Computed values

Calculations on HfNbTi2Si4 (Pmmm) (-1.6% biaxial strain in the (100) plane) with PET-OMat-S (machine-learned potential) yield an average volume per atom of 15.6 Å³ per atom. With PBEsol, we obtain for Ni2LaB2C (I4/mmm) (fixed LuNi2B2C cell) (remark: doubtful) a density of states within about 0.2 eV of the Fermi energy of 0.496 states/eV per atom. With PBE, we obtain for marcasite-type RuAs2 (Pnnm) (under biaxial strain of +3% in the (001) plane, other dimensions fixed) (remark: without LO-TO splitting) a highest Γ-point phonon frequency of 263 cm^-1. Calculations on FeCo2 (P-6m2) (at 4 GPa) with EAM (force field) yield an average volume per atom of 11.0 Å³ per atom. With PBE+D3(BJ), we obtain for PtSnS4 (P-3m1) a lowest optical phonon frequency at Γ (imaginary shown as negative) of 33.98 cm^-1. With rev-vdW-DF2, we obtain for AlTi (P2/m) (sheared by +3% between the [001] and [010] axes) a calculated bandgap energy of 0.00 eV. Experiment gives unstrained AlTi (P4/mmm) a band gap of 0 eV (metallic, no gap). Calculations on Nb5VC6 (R32) (at p = 3 GPa) with r2SCAN yield a density of states within about 0.4 eV of the Fermi energy of 0.723 states/eV per atom. With PBEsol, we obtain for Mn4CuMgO8 (F-43m) a crystal density of 5.340 g/cm³, a mean NN distance of 1.936 angstrom, an a-axis length of 8.152 angstrom and a Mg-site bond length averaged over the 4 nearest neighbours of 1.946 angstrom. Calculations on Ti2MoHfO8 (C2/m) with MACE-MPA-0 (machine-learned potential) yield a shear modulus (VRH average) of 85.14 GPa, an E_Hill of 224.9 GPa, a polycrystalline Poisson's ratio ν (Hill average) of 0.321, a longitudinal sound velocity vl (polycrystalline) of 7.377 km/s, a polycrystalline transverse sound velocity of 3.788 km/s and a Debye temperature from elastic constants of 557.7 K. With PET-OMat-S (machine-learned potential), we obtain for LiScS2 (R-3m) an average volume per atom of 18.0 Å³ per atom. With r2SCAN+D3(BJ)-ATM, we obtain for PdK2C2 (P-3m1) a C33 of 268.7 GPa, a C44 of 6.22 GPa and a polycrystalline Poisson's ratio ν (Hill average) of 0.315. With r2SCAN, we obtain for Ni2NCl (P-4m2) a density of states within about 0.2 eV of the Fermi energy of 0.350 states/eV per atom and an average vF of 1.347 10⁵ m/s. Calculations on zinc-blende InP (F-43m) ((001) in-plane biaxial strain of -3%) with Vashishta (force field) (remark: without LO-TO splitting) yield a highest Γ-point phonon frequency of 334 cm^-1. When unstrained InP (zinc blende (B3), F-43m) is measured, the highest zone-centre phonon is 306.9 cm⁻¹ (confocal micro-Raman). With PBEsol, we obtain for MoNbN2 (P-6m2) ((0001) in-plane biaxial strain of +2%) an average volume per atom of 10.4 Å³ per atom. With PBE+D3(BJ), we obtain for GaBO2Se (Ima2) a hole conductivity effective mass (directional harmonic mean) of 2.481 m_0. Calculations on InC (Fm-3m) with r2SCAN yield a density of states within about 0.2 eV of the Fermi energy of 0.509 states/eV per atom, an average vF of 7.990 10⁵ m/s, a shear modulus (VRH average) of 64.09 GPa, an E_Hill of 167.1 GPa, a C11 of 238.5 GPa and a C12 of 93.62 GPa.